Computed values

tetragonal Ge2 Si3 Sn1 in I-4m2, tetragonal, -2.4% strain applied along the [001] axis by r2SCAN+rVV10 => computed Eg (direct) 0.268 eV
B-tantala by HSE06 => computed Eg (direct) 4.939 eV [experiment: Ta2O5 (Amm2): band gap 4.0 eV (powder, diffuse reflectance)]
cubic ordered Ga0.25Al0.75Sb in P-43m, cubic by LDA => computed Eg (direct) 0.571 eV
Li2MgZnBi2 in P-4m2, on the lattice of Li2MgZnSb2 by HSE06 => computed Eg (direct) 0.662 eV
GaAlSb2 in R3m, at 1 GPa by optB88-vdW => computed Eg (direct) 0.279 eV
monoclinic ordered Ge0.625Si0.375 in Cm, monoclinic, biaxial ε∥ = -1%, (010) plane by HSE06 => computed Eg (direct) 1.238 eV, energy relative to the unstrained structure 2.662 meV/atom, average in-plane normal stress (+ tensile, − compressive) -1.984 GPa
triclinic ordered In2STe1.5Se0.5 in P1, triclinic, biaxial ε∥ = -2%, (010) plane by PBEsol => computed Eg (direct) 0.780 eV
rhombohedral ordered AlAs0.4P0.6 in R3m, rhombohedral by B1WC => computed Eg (direct) 3.118 eV
monoclinic Cl4 F2 Rb2 Sn1 in C2/m, monoclinic by PBEsol => computed Eg (direct) 3.270 eV
27R-silicon carbide, (0001) plane strained biaxially by +1.6%, remaining dimensions unchanged by GFN1-xTB (tight binding) => computed Eg (direct) 3.067 eV [experiment: unstrained SiC (cubic, F-43m): smallest direct gap 6.0 eV (300 K)]
trigonal ordered Cd0.75Hg0.25S0.5Te0.5 in P3m1, trigonal, uniaxially strained by +2% along [0001], zero transverse strain by HSE06 (remark: doubtful: the gap is so narrow that the bands may be crossed or inverted) => computed Eg (direct) 0.129 eV
CsRbSc2O4 in P-6m2 by HSE06 => computed Eg (direct) 4.602 eV
orthorhombic InAsO4 (indium arsenate) in Cmcm, orthorhombic, in the unit cell of InVO4 by M05-2X => computed Eg (direct) 7.215 eV
trigonal ordered In0.5Al0.5Sb in P3m1, trigonal by SCAN => computed Eg (direct) 0.558 eV
tetragonal Ge1 Li2 Te4 Zn1 in I-4, tetragonal by HSE06 => computed Eg (direct) 2.131 eV, orientationally averaged effective hole mass (harmonic average) 0.356 m_e
tetragonal ordered CuIn0.5Ga0.5Te2 in I-4, tetragonal, (110) plane strained biaxially by +2.25%, remaining dimensions unchanged by TASK => computed Eg (direct) 0.699 eV [experiment: CuIn0.5Ga0.5Te2 (alloy, I-42d): band gap 1.27 eV (film, optical absorption)]